Rh(NH3)3Cl3 (P21/m): calculated and measured properties

Volume: calculated: r²SCAN+rVV10 10.62 Å³/atom | experiment: 11.19 Å³/atom (300 K, diffraction)